DFT results

GLLB-SC run on Ge2NF (Aem2), at 1.5 GPa finished: computed E_gap = 1.09 eV
r2SCAN run on NaAlI4, nanosheet finished: electron affinity χ = 3.97 eV
r2SCAN run on Ca2ZrTiO6 (Pmm2, #25) (remark: doubtful) finished: hole effective mass (harmonic mean over directions) = 1.721 m₀
r2SCAN run on FePd (R-3m, #166), NSP calculation finished: near-Fermi-level density of states (DOS, window half-width ≈ 0.4 eV) = 1.924 states/eV per atom
optB88-vdW run on PbSiP2 (P3m1, #156), 8 GPa finished: computed E_gap = 0.00 eV
HSE06@PBE run on 2H-WSe2, (0001)-plane biaxial strain: +4.5%, cell clamped out of plane finished: computed E_gap = 1.11 eV; vs measured: unstrained WSe2 (P63/mmc): band gap 1.23 eV
PBEsol run on TiSnSe2Te2, sheet, on the lattice of HfSnSe2Te2 finished: near-Fermi-level density of states (DOS, window half-width ≈ 0.2 eV) = 0.334 states/eV per atom
MEAM (force field) run on Mn3Fe4Co (C2/m, #12), ε_[100] = +1%, uniaxial finished: ΔE vs. the undeformed cell = 0.654 meV/atom, longitudinal stress in uniaxial tension (+) or compression (−) = 1.790 GPa
PBEsol run on HfW2S3Se3, sheet, +1% biaxial strain in its plane (remark: doubtful) finished: E_vac − E_VBM = 5.69 eV
PBEsol run on LiTiAg2 (Fm-3m, #225) finished: mean atomic volume = 15.8 A^3/atom
SevenNet-l3i5 (machine-learned potential) run on NaCl-type YSb finished: mean atomic volume = 30.0 A^3/atom; vs measured: volume 29.28 Å³/atom (diffraction)
WC run on Ba2TiRuO6 (P4/mmm, #123), (001) in-plane biaxial strain of -3% finished: magnetic moment = 0.00 μB per atom
PBE run on AgAlSeTe (Cc, #9), (001) in-plane biaxial strain of -1.2% finished: mean atomic volume = 28.0 A^3/atom
LAK run on TiNbO4 (Imm2, #44) finished: magnetic moment = 0.16 μB per atom
MACE-MPA-0 (machine-learned potential) run on HfNbTi2O8 (Pmmm, #47), (100) in-plane biaxial strain of -2% finished: mean atomic volume = 11.4 A^3/atom
revPBE+D3(BJ) run on GeSiO4 (Cmmm), -2% uniaxial strain along [100] finished: ΔE vs. the undeformed cell = 5.588 meV/atom, longitudinal stress in uniaxial tension (+) or compression (−) = -10.53 GPa
r2SCAN run on SnO2 (P6222, #180) finished: mean atomic volume = 22.7 A^3/atom; vs measured: SnO2 (P42/mnm): volume 11.91 Å³/atom (diffraction)
PBEsol run on FeCo2NiB2 (Cm, #8) finished: magnetic moment = 0.61 μB per atom
PBEsol run on Co3GeSnS2 (R-3m, #166), ↑↓↑↓ spin stacking of (0001) planes (remark: doubtful) finished: magnetic moment = 0.00 μB per atom
PBEsol run on YSc2InN4 (I-4m2, #119), ε_[001] = -1%, uniaxial finished: mean atomic volume = 12.3 A^3/atom
rSCAN run on InAlNSb (R3m) finished: near-Fermi-level density of states (DOS, window half-width ≈ 0.2 eV) = 0.201 states/eV per atom, Fermi velocity averaged over the Fermi surface = 4.415 10⁵ m/s
PET-OMat-S (machine-learned potential) run on GaAl5P3Sb3 (Cm, #8) finished: bulk modulus B = 58 GPa
PBE run on hexagonal-diamond Ge (P63/mmc, #194), (0001) in-plane biaxial strain of +0.75% (remark: without LO-TO splitting) finished: highest phonon wavenumber at q = 0 (without LO–TO splitting) = 274 cm⁻¹; vs measured: unstrained Ge (4-layer polytype, P63/mmc): highest zone-centre phonon 299 cm⁻¹ (powder, Raman)
PET-OMat-S (machine-learned potential) run on CoAuAg2 (Pmm2, #25) finished: Voigt–Reuss–Hill shear modulus = 29.40 GPa, polycrystalline Young's modulus (Hill) = 81.12 GPa, Poisson's ratio (Voigt–Reuss–Hill average) = 0.380, longitudinal wave speed cL in a polycrystal = 3.553 km s⁻¹, polycrystalline shear wave velocity = 1.565 km s⁻¹, Debye temperature (elastic) = 207.4 K